formula & symmetry & system & functional & result & experiment \\
\hline
rhombohedral CoNi$_{2}$Au$_{6}$Ga$_{6}$ & #146 & - & PBEsol & cell volume per atom 16.3 Å³/atom & - \\
orthorhombic V$_{11}$Fe(001) surface & #71 & 18.6 Å film & PBEsol & electron work function 4.87 eV & - \\
Ba4SrSn3O12 & Im-3m & neutral H interstitial, 40-atom cell, from the pure elements & PBEsol & formation energy E$_{f}$ -1.72 eV & - \\
orthorhombic LiGdO$_{2}$(100) surface & #62 & 11.3 Å film & PBEsol & VBM depth below vacuum 5.53 eV & - \\
hexagonal pentatitanium trisilicide & #193 & yttrium incorporated on the titanium sublattice (Y$_{\mathrm{Ti}}$) (8-fold site), 1 in 20 & r2SCAN+SOC & DOS near E$_{F}$ (about ±0.4 eV) 0.671 states/eV per atom & - \\
orthorhombic CaGa$_{2}$Al(001) surface & #62 & 16.7 Å film & PBEsol & DOS near E$_{F}$ (about ±0.2 eV) 0.292 states/eV per atom & - \\
tetragonal Cd$_{5}$Se$_{4}$Te & #82 & neutral selenium vacancy (V$_{\mathrm{Se}}$), 30-atom cell & LDA & calculated max. energy gap near E$_{F}$ 1.048 eV; calculated E$_{gap}$ (HOMO-LUMO) 1.048 eV & CdSe0.8Te0.2 (alloy, P63mc): band gap 1.56 eV (film, optical absorption) \\
orthorhombic Cs$_{4}$AuBr$_{3}$ & #65 & neutral native cesium interstitial (Cs$_{\mathrm{i}}$), 32-atom cell & r2SCAN+D3(BJ) & total spin magnetic moment of the cell 1 Bohr magnetons; maximum local spin moment 0.047 Bohr magnetons & - \\
Ba2Au4AgSi3 & C222 & As substituting for Si (5-fold site), 1 in 9 & r²SCAN & a 6.535 Å; length of lattice vector b 6.537 Å; c 10.41 Å; average of the 5 shortest interatomic distances from the doping site 2.922 Å; volumetric strain based on volume per atom 1.171 % & - \\
rhombohedral Y$_{8}$As$_{4}$PSe$_{3}$ & #166 & neutral selenium vacancy (V$_{\mathrm{Se}}$), 32-atom cell & PBEsol & DOS near E$_{F}$ (about ±0.4 eV) 0.312 states/eV per atom & - \\
MAX-phase Mo$_{2}$GaC & - & lithium incorporated on the molybdenum sublattice (Li$_{\mathrm{Mo}}$), 1 in 16 & r2SCAN+rVV10 & DOS near E$_{F}$ (about ±0.4 eV) 0.499 states/eV per atom & - \\
tetragonal ZrNi$_{5}$As & #123 & - & PBEsol+DMFT & maximum dynamically screened moment of a d shell in the paramagnetic state 0.045 Bohr magnetons; highest instantaneous on-site magnetic moment of the d electrons 1.022 Bohr magnetons & - \\
orthorhombic SnGe$_{6}$Se$_{5}$Te$_{2}$ & #44 & - & PBEsol & calculated E$_{g}$ 0.00 eV & - \\
rhombohedral SrMgBiI & #166 & - & SevenNet-0+D3(BJ) (machine-learned potential) & formation energy from the elements -1.10 eV atom⁻¹ & - \\
orthorhombic GaAl$_{2}$As$_{3}$(100) surface & #31 & 10.0 Å film & LDA & calculated smallest direct gap 1.161 eV & - \\
HfPt2S3Se3 & Cm & sheet, 3 layers & HSE06+D3 & calculated smallest direct gap 1.329 eV & - \\